DFT results

- lithium gallium molybdenum oxide LiGaMo2O8 (space group P-1, triclinic), biaxially strained by -3.6% in the (010) plane, cell otherwise fixed: DFT-HSE06 computed band gap Eg 4.62 eV
- Ag3AuCu2Sn2 intermetallic (space group Amm2, orthorhombic), (001) biaxial strain, ε = -2.25%: DFT-PBE (remark: doubtful) E_strained − E_unstrained 4.304 meV per atom
- Ti2CTe2 (space group I4/mmm, tetragonal): r²SCAN+rVV10 computed band gap Eg 0.00 eV
- Zn6SSe5 (space group Cm, monoclinic): DFT-PBE enthalpy of formation -0.72 eV/atom
- WMoP2Cl2 (space group P-6m2, hexagonal): DFT (LDA) electronic density of states near the Fermi level (within about 0.2 eV) 0.686 states/eV per atom
- antifluorite Li2O: DFT (LDA) ν (Hill average) 0.170, polycrystalline longitudinal elastic wave velocity vl 9.582 km/s, aggregate shear-wave velocity VS 6.041 km/s, θD from elastic constants 1008 K
- Mo9PtNiCu intermetallic (space group P4mm, tetragonal), biaxially strained by +2.4% in the (001) plane, cell otherwise fixed: DFT-PBEsol electronic density of states near the Fermi level (within about 0.4 eV) 0.820 states/eV per atom, E_strained − E_unstrained 27.37 meV per atom, mean in-plane stress σ∥ (positive = tensile) 11.88 GPa
- GaBNP (space group Pm, monoclinic): DFT-r2SCAN electronic density of states near the Fermi level (within about 0.2 eV) 0.051 states/eV per atom
- C40 TaSi2, +3% axial strain along [1-100] at fixed cross-section: DFT-PBEsol electronic density of states near the Fermi level (within about 0.2 eV) 0.358 states/eV per atom, E_strained − E_unstrained 14.35 meV per atom, uniaxial stress (tension positive) 10.24 GPa
- bismuth titanium aluminum oxide Bi2TiAlO6 (space group P4/mmm, tetragonal), at a pressure of 6 GPa: DFT-PBEsol volume per atom 11.2 Å³ per atom
- Mg2HgSTe2 (space group P3m1): DFT-PBEsol (remark: doubtful) volume per atom 30.0 Å³ per atom
- ferruccite (NaBF4) (space group Cmcm), +0.5% biaxial strain in the (100) plane: DFT-PBEsol length of lattice vector a 6.825 Å, lattice parameter b 6.202 Å, lattice constant c 6.884 Å, mass density 2.503 g/cm^3, average nearest-neighbor distance ⟨dNN⟩ 1.559 Å, smallest first-neighbour distance of fluorine 1.404 Å [expt.: NaBF4 (Cmcm): a = 6.842, b = 6.272, c = 6.795 Å (293 K, synchrotron powder XRD, on the paper's own axes); unstrained NaBF4 (orthorhombic, Cmcm): density = 2.47 g/cm³]
- BaB2ZrO6 (space group R-3), +2% biaxial strain in the (0001) plane, other dimensions held: optB88-vdW (remark: doubtful) hole effective mass mh* harmonically averaged over directions 2.401 m_e
- nickel platinum sulfide NiPtS2 (space group P-3m1, trigonal), fixed PdPtS2 cell: DFT-PBEsol average nearest-neighbor distance ⟨dNN⟩ 2.511 Å, mean Ni-site bond distance (CN = 8) 2.581 Å
- cesium chloride CsCl (space group Pm-3m, cubic), fixed CsBr cell: GW (G₀W₀@PBE) computed smallest valence-to-conduction band gap at the same k-point 7.191 eV [expt.: unstrained CsCl (CsCl type, Pm-3m): band gap = 8.3 eV (mostly low-temperature values)]
- ScYO3 (space group R-3), on the lattice of ScInO3: DFT (LDA) Hill-averaged shear modulus GH 70.89 GPa, VRH-averaged elastic modulus E 191.5 GPa, elastic modulus C11 349.1 GPa, elastic modulus C12 210.7 GPa, elastic modulus C13 152.5 GPa